crystal  space group  case  method  remark  result  lab value
BaCu4As2  Cmmm  -  DFT-HSE06  -  average volume per atom 19 Å^3/atom  BaCu4As2 (R-3m): volume = 18.09 Å³/atom (diffraction)
AuRb2F5  P4/mmm  lattice parameters set to Rb2CuF5 values  SevenNet-l3i5 (machine-learned potential)  without LO-TO splitting  highest phonon wavenumber at q = 0 (without LO–TO splitting) 555 cm⁻¹  -